First-principles data

- YScBe7 (R-3m): r2SCAN meta-GGA B_0 99 GPa
- HgBe3Te4 (P63mc): r2SCAN meta-GGA B_0 53 GPa
- mercury cadmium telluride HgCd₆Te₇ (R3): r2SCAN+rVV10 shallow-donor binding energy in the hydrogenic effective-mass approximation 7.8 meV, effective donor Bohr radius a_D 78.8 Å, total (electronic + ionic) dielectric constant ε_0 for screening of a point charge 11.7
- K₄Ge₃Si₂₀ (Pm-3n): r2SCAN meta-GGA ρ_calc 2.80 g/cm³, energy above the convex hull of competing phases 41 meV atom⁻¹, cohesive energy 4.05 eV atom⁻¹, density of states at the Fermi energy 0.35 per eV per atom
- Ta3VSb12O32 (P1): r2SCAN meta-GGA volume per atom 13.2 A^3/atom
- LaPt2B (P6222): r2SCAN meta-GGA shear modulus 35 GPa, elastic modulus 98 GPa
- strontium zirconium antimonide SrZr₃Sb₄ (Fmmm): r2SCAN meta-GGA B_0 55 GPa
- LiTl4F5 (I4/m): r2SCAN meta-GGA formation energy from the elements -2.13 eV atom⁻¹
- Sr8NiFe6RhO24 (P4/mmm): r2SCAN meta-GGA calculated electronic band gap 0.00 eV
- Cs₁₂SiTe₃F₁₀ (Im-3m): HSE06 hybrid DFT magnetic moment 0.00 μB/atom
- ordered Mg₀.₇₅Cd₀.₂₅S (Pmn2₁): r2SCAN+rVV10 formation energy from the elements -1.44 eV atom⁻¹
- Ac₂CdAs₂P₂ (P2₁): r2SCAN meta-GGA magnetic moment 0.00 μB/atom
- InOF (Pmmn): rev-vdW-DF2 volume per atom 13.3 A^3/atom [expt.: InOF (Fddd): volume 12.48 Å³/atom (diffraction)]
- cesium magnesium scandium sulfide CsMgScS₃ (Cmcm): r2SCAN+rVV10 ρ_calc 3.20 g/cm³, energy above the convex hull of competing phases 36 meV atom⁻¹, cohesive energy 4.54 eV atom⁻¹
- ordered ZnSe₀.₂₅S₀.₇₅ (R3m): HSE06 hybrid DFT calculated electronic band gap 2.64 eV
- CuTa3S6 (Cmc21): r2SCAN meta-GGA ρ_calc 6.97 g/cm³, energy above the convex hull of competing phases 46 meV atom⁻¹, cohesive energy 5.63 eV atom⁻¹, density of states at the Fermi energy 0.51 per eV per atom
- manganese niobium oxide Mn₃Nb₈O₁₆ (Pmna): r2SCAN meta-GGA magnetic moment 0.50 μB/atom
- hafnium zirconium oxide Hf₂ZrO₆ (P-31m): r2SCAN meta-GGA formation energy from the elements -3.64 eV atom⁻¹
- Ca₄CuAsS₃ (P6₃/mmc): r2SCANh calculated lowest direct bandgap 2.25 eV, calculated band gap in the presence of spin-orbit coupling 0.78 eV, ρ_calc 3.29 g/cm³
- IrOsSbTeSeS (Pc): HSE06 hybrid DFT calculated lowest direct bandgap 1.39 eV, calculated band gap in the presence of spin-orbit coupling 0.75 eV
- NiAs-type magnesium selenide (P6₃/mmc): r2SCAN+U, scaled to measurement photoluminescence (PL) emission energy of divalent manganese from r2SCAN with a Hubbard U correction 1.85 eV
- LaBe2Ge2 (I4/mmm): r2SCAN meta-GGA formation energy from the elements -0.41 eV atom⁻¹
- cobalt zinc germanide CoZnGe (P4/nmm): r2SCAN meta-GGA calculated electronic band gap 0.00 eV
- CaSn2Te3 (I4/mmm): r2SCAN meta-GGA volume per atom 32.6 A^3/atom